Computed values

- monoclinic C10H11BrO2 (P2_1, monoclinic): DFT-HSE06 calculated least direct gap 4.25 eV, calculated band gap with spin-orbit coupling 4.13 eV
- hexagonal Ba2BiRuO6 (P6_3/mmc, hexagonal): DFT-HSE06 calculated least direct gap 0.87 eV
- trigonal KNaTeO3 (P-3, trigonal): DFT-HSE06 calculated least direct gap 5.00 eV, calculated band gap with spin-orbit coupling 4.68 eV, calculated least direct gap with spin-orbit coupling 4.99 eV
- hexagonal Ca2Pb3(AsO4)3Cl (P6_3/m, hexagonal): DFT-HSE06 calculated least direct gap 4.87 eV, calculated band gap with spin-orbit coupling 4.28 eV, calculated least direct gap with spin-orbit coupling 4.40 eV
- Ce2Te4O11 (C2/c): DFT-HSE06 calculated least direct gap 3.07 eV
- CoSn2O5 (Cmcm): r2SCAN+U calculated least direct gap 1.64 eV, calculated band gap with spin-orbit coupling 1.53 eV
- orthorhombic KSr2RuO5 (Immm, orthorhombic): DFT-HSE06 calculated least direct gap 2.83 eV
- CaZnAsF (P4/nmm): DFT-HSE06 calculated least direct gap 1.94 eV, calculated band gap with spin-orbit coupling 1.86 eV
- triclinic C30H12F6N2O2S4 (P-1, triclinic): r2SCAN+rVV10 calculated least direct gap 1.28 eV
- YCrSe3 (Pnma): DFT-HSE06 calculated least direct gap 0.72 eV
- Tl3Rh3NpS8 (R-3m): DFT-HSE06 calculated least direct gap 0.40 eV
- monoclinic TaF5 (Cc, monoclinic): DFT-HSE06 calculated least direct gap 7.92 eV, calculated band gap with spin-orbit coupling 7.73 eV, calculated least direct gap with spin-orbit coupling 7.76 eV
- orthorhombic Rb2PdRh2S4 (Fmmm, orthorhombic): DFT-HSE06 calculated least direct gap 1.27 eV
- MgInBr3 (Pnma): DFT-HSE06 calculated least direct gap 2.88 eV, calculated band gap with spin-orbit coupling 2.41 eV
- rhombohedral NaLi2SbCl6 (R3, rhombohedral): DFT-HSE06 calculated least direct gap 4.41 eV, calculated band gap with spin-orbit coupling 4.25 eV, calculated least direct gap with spin-orbit coupling 4.26 eV
- BaMgH4 (Cmcm): DFT-HSE06 calculated least direct gap 3.60 eV, calculated band gap with spin-orbit coupling 3.28 eV
- triclinic C13H10BrF3N2O2 (P-1, triclinic): DFT-HSE06 calculated least direct gap 3.52 eV, calculated band gap with spin-orbit coupling 3.50 eV
- orthorhombic ZnAlVO4 (Imma, orthorhombic): r2SCAN+U calculated least direct gap 1.36 eV
- tetragonal Sr2CuWO6 (I4/mmm, tetragonal): DFT-HSE06 calculated least direct gap 3.24 eV
- rhombohedral Na3Tl3CdCl8 (R-3m, rhombohedral): DFT-HSE06 calculated least direct gap 4.28 eV, calculated band gap with spin-orbit coupling 3.67 eV, calculated least direct gap with spin-orbit coupling 4.09 eV
- monoclinic NbON (P2_1/m, monoclinic): DFT-HSE06 calculated least direct gap 2.66 eV, calculated band gap with spin-orbit coupling 2.44 eV [measured: NbON (P21/c): band gap 2.1 eV (film)]
- trigonal ScInSnCl6 (P312, trigonal): DFT-HSE06 calculated least direct gap 3.72 eV, calculated band gap with spin-orbit coupling 3.55 eV, calculated least direct gap with spin-orbit coupling 3.68 eV
- tetragonal BaLa2ZnS5 (I4/mcm, tetragonal): DFT-HSE06 calculated least direct gap 2.33 eV, calculated band gap with spin-orbit coupling 2.32 eV
- monoclinic Cs2NiAtO6 (C2/m, monoclinic): DFT-HSE06 calculated least direct gap 2.81 eV, calculated band gap with spin-orbit coupling 2.77 eV
- monoclinic GaSnO2Cl (P2_1/m, monoclinic): DFT-HSE06 calculated least direct gap 4.03 eV, calculated band gap with spin-orbit coupling 3.98 eV, calculated least direct gap with spin-orbit coupling 4.01 eV
- C8H6O4 (P21/c): DFT-HSE06 calculated least direct gap 3.80 eV, calculated band gap with spin-orbit coupling 3.65 eV
- CsTiSnBr6 (C2): r2SCAN+U+rVV10 calculated least direct gap 1.67 eV, calculated band gap with spin-orbit coupling 1.66 eV
- scheelite-type KRuO4: DFT-HSE06 calculated least direct gap 1.77 eV
- monoclinic K2ReO4 (C2/m, monoclinic): DFT-HSE06 calculated least direct gap 2.30 eV
- monoclinic Rb2OsBr4Cl2 (C2/m, monoclinic): DFT-HSE06 calculated least direct gap 1.58 eV
- triclinic C4H6O6 (P-1, triclinic): DFT-HSE06 calculated least direct gap 5.84 eV, calculated band gap with spin-orbit coupling 5.79 eV
- triclinic Co(PO4)(OH) (P-1, triclinic): r2SCAN+U calculated least direct gap 0.98 eV